First-principles data

According to HSE06, Ba2Fe2O5 (P4/mmm) has a computed E_gap of 2.5 eV.
At the HSE06 level, SrH2Te2O8 (P2_1/c, No. 14) shows a computed E_gap of 4.2 eV.
Measurements on CuGaO2 (Pna21) find a band gap of 1.47 eV (powder, diffuse reflectance absorption edge). According to HSE06, wurtzite-derived beta-CuGaO2 has a computed E_gap of 1.3 eV.
At the HSE06 level, PbTiSnO6 (P-1, No. 2) shows a computed E_gap of 3.1 eV.